With PBEsol, we obtain for neutral interstitial H in rock-salt InN (32-atom simulation cell, N-rich chemical potentials) (remark: doubtful) a formation energy of 1.16 eV.

With r2SCAN+SOC, we obtain for Bi2 Sn3 (space group P-3m1) (remark: doubtful) a density of states within about 0.2 eV of the Fermi level of 0.442 states/eV per atom.

Calculations on a nanosheet of Bi2 Ge1 Te4 (space group R-3m) (2 monolayers) with HSE06 yield a calculated smallest direct gap of 1.098 eV. In the lab, bulk Bi2 Ge1 Te4 (R-3m) shows a band gap of 0.2 eV.

Calculations on CdMg3S3Te (space group P3m1) with r2SCAN yield a calculated widest gap near the Fermi level of 1.481 eV and a calculated gap between filled and empty levels of 1.481 eV.

Calculations on Al6 Co1 Ni1 Ru4 (space group Cmmm) with PBEsol (remark: doubtful) yield a density of states within about 0.4 eV of the Fermi level of 0.520 states/eV per atom and a spin polarisation near the Fermi level of -11.58 %.

With PBE, we obtain for the (10-10) surface of ZrN (space group P63/mmc) (8.3 Å film) a work function of 3.93 eV. When ZrN (Fm-3m) is measured, the work function is 3.9 eV.

Calculations on the (100) surface of RbTlO (space group P4/nmm) (7.6 Å film) with PBE yield an ionization energy of 3.54 eV.

Calculations on Co6 Fe1 Mn1 Si8 (space group R3) with PBEsol yield a magnetic moment of 0.12 μB per atom.

Calculations on a nanosheet of S4 Ta2 Zn1 (space group P-3m1) (2 monolayers) with LDA (remark: doubtful) yield a work function of 5.58 eV.

Calculations on a (11-20)-oriented Ge3 Sn1 surface (space group R3m) (4.2 Å film with H-terminated surfaces) with PBE yield an electron affinity of 3.42 eV.

Calculations on Hg at the Al position in Al1 In2 N3 (space group P3m1) (1-in-4 replacement) with vdW-DF-C09 (remark: doubtful: a missing or small moment may come from starting with too little spin, or none) yield a net spin moment of the cell of 0.000 μB and a largest spin moment on one atom of 0.000 μB.

With MS2, we obtain for Al1 Ga6 In1 N8 (space group Cm) (remark: doubtful: it includes the strain energy of another functional's geometry) an energy of mixing from InGa3N4 and AlGa3N4 in the Cm structure of 3.143 meV/atom.